Calculated properties

Q: What does vdW-DF3-opt2 give for BaCaZnBi$_2$ in Cmc2$_1$, orthorhombic (under biaxial strain of +0.5% in the (001) plane)?
A: The volume is 32.7 A^3/atom.

Task: estimate the PBEsol result for YLiS$_2$ in P2/m, monoclinic.
Answer: volume 21.4 A^3/atom

Task: estimate the r2SCAN result for trigonal BaSi2 in P-3m1 (+0.75% biaxial strain in the (10-10) plane).
Answer: volume 25.8 A^3/atom
As measured, unstrained BaSi2 (P-3m1) has a volume of 25.20 Å³/atom (diffraction).

Task: estimate the r2SCAN result for Hf$_3$Ti$_3$In$_2$ in C222, orthorhombic.
Answer: volume 19.9 A^3/atom

Task: estimate the optPBE-vdW result for orthorhombic silicon disulfide in Ibam, orthorhombic.
Answer: volume 25.5 A^3/atom
When it is measured, the volume is 24.65 Å³/atom (diffraction).

Q: What does r2SCAN+rVV10 give for Zr$_2$SnPtS$_8$ in P3m1, trigonal?
A: The volume is 21.8 A^3/atom.

Q: What does SOGGA give for Li6PO5Br in F-43m?
A: The volume is 10.8 A^3/atom.

Q: What does r2SCAN give for AlInO2 in I4mm?
A: The volume is 15.0 A^3/atom.

Q: What does rVV10 give for Re$_3$S$_5$Se in P3m1, trigonal?
A: The volume is 18.9 A^3/atom.

Q: What does MACE-MPA-0 (machine-learned potential) give for Pb3SnTe4 in R-3m?
A: The volume is 34.8 A^3/atom.

Task: estimate the vdW-DF3-opt2 result for Sn$_3$NO$_4$F$_3$ in R3, rhombohedral (at 2.5 gigapascals).
Answer: volume 15.5 A^3/atom

Q: What does vdW-DF2 give for Na$_2$LiN$_9$ in C2/m, monoclinic?
A: The volume is 13.5 A^3/atom.